Simulation summary

PET-OMat-S (machine-learned potential) gives Mn2FeSi [F-43m] (remark: not the ground state) a bulk modulus B0 of 223 GPa. r2SCAN+rVV10 gives YMnPb [P6_3/mmc] a calculated VBM–CBM gap of 0.00 eV. optB88-vdW predicts that AgCu5 [R32] (constrained to the RhCu5 lattice) has a mean density of states in a window of roughly ±0.2 eV centred on EF of 0.306 states/eV per atom. HSE predicts that NiTaO4 [I-4m2] (remark: doubtful: a missing or small moment may come from starting with too little spin, or none) has an enthalpy of formation of -1.92 eV/atom. r2SCAN+D3(BJ) gives C4F12P2 [P-1] (at p = 0.5 GPa) a distance from P to its farthest first-shell neighbor of 1.912 Å and a ΔV/V of -4.432 %. LAK gives PbCl2 [P21/m] (+1% biaxial strain in the (100) plane) an average volume per atom of 31.0 Å^3/atom. In experiments on unstrained PbCl2 (Pnma), the volume is 25.91 Å³/atom (diffraction). r²SCAN gives CaCu2Al [R-3m] a resistivity–mean free path product in the basal plane of 8.329 10⁻¹⁶ Ω m² and a ρ × λ parallel to the c axis of 26.14 10⁻¹⁶ Ω m². r²SCAN gives CsLiAgCl2I [P2_1] a density of 3.756 g cm⁻³, an average distance from each atom to its closest neighbor of 2.616 Å, a lattice constant a of 7.717 Å, a lattice parameter b of 6.072 Å, a cell parameter along the c axis of 8.814 Å and a β (conventional cell) of 107.4 degrees. HSE gives Ta2Co [I4/mcm] ((001)-plane biaxial strain: -1%) a calculated VBM–CBM gap of 0.00 eV. Experiment gives unstrained Ta2Co (C16, I4/mcm) a band gap of 0 eV (a metal, no gap). DFT-LDA gives A15 Nb3Ir a mean density of states in a window of roughly ±0.4 eV centred on EF of 0.765 states/eV per atom. r²SCAN gives MgScRhSn [F-43m] a lowest zone-centre optic mode frequency (negative when imaginary) of 55.63 cm⁻¹. HSE predicts that AlBAs2 [P-4m2] ((001)-plane biaxial strain: -0.75%) has an average volume per atom of 17.8 Å^3/atom. WC gives ordered Ba0.5Ca0.5 [P6_3/mmc] an enthalpy of formation of 0.04 eV/atom. HSE gives Ag3InSb2 [I4/mmm] a calculated VBM–CBM gap of 0.00 eV. GGA-PBEsol predicts that ScZrIn [P6_3/mmc] has an average volume per atom of 21.8 Å^3/atom. r²SCAN gives Ca2PF [Pmmn] a static εr of 13.1.